DFT results

TaReS₂Se₂ (space group R3m, No. 160) by LDA -> density of states within about 0.2 eV of the Fermi energy 0.597 states/eV per atom
CoSn2 (space group I4/mcm), -1.5% biaxial strain in the (001) plane by PET-OMat-S (machine-learned potential) -> volume per atom 18.2 A^3/atom [expt.: unstrained CoSn2 (I4/mcm): volume = 18.42 Å³/atom (diffraction)]
TiHfSe₄ (space group P-3m1, No. 164), at the lattice parameters of TiPtSe₄ by LDA (VWN) (remark: doubtful) -> density of states within about 0.2 eV of the Fermi energy 0.236 states/eV per atom
Li2InSb (space group P4/mmm), +2.4% biaxial strain in the (001) plane, other dimensions held by PET-OMat-S (machine-learned potential) -> strain energy Es 5.990 meV atom⁻¹, mean in-plane normal stress in the tension-positive convention 1.661 GPa
InPO3 (space group R3m), +1.5% uniaxial strain along [11-20], other dimensions held by rev-vdW-DF2 -> strain energy Es 0.848 meV atom⁻¹, longitudinal stress in uniaxial tension (+) or compression (−) 2.002 GPa
K₃RbSeS₄ (space group R3m, No. 160) by MACE-MPA-0 (machine-learned potential) -> volume per atom 33.0 A^3/atom
HfZrTi₂Si₄ (space group Pm, No. 6) by RPBE -> density of states within about 0.2 eV of the Fermi energy 0.297 states/eV per atom
TiPtNi₂Si₄ (space group Pm, No. 6) by PBEsol -> volume per atom 13.6 A^3/atom
BiCl3, sheet by PBEsol -> unit-cell parameter a 6.998 angstrom, average nearest-neighbor distance 2.721 angstrom, separation of the outermost nuclei along the surface normal 3.109 angstrom, d_min(Cl–first shell) 2.721 angstrom, maximum distance from Cl to its first-shell neighbors 2.721 angstrom
ZrNbN₂ (space group P4/mmm, No. 123), uniaxial strain ∥ [001]: -1% by PET-OMat-S (machine-learned potential) -> strain energy Es 1.740 meV atom⁻¹, longitudinal stress in uniaxial tension (+) or compression (−) -5.013 GPa
maricite NaMnPO4 (space group Pnma) by PBEsol (remark: not the ground state) -> net spin moment 0.71 μB/atom
AgInI2, sheet by PBE -> electron affinity 3.44 eV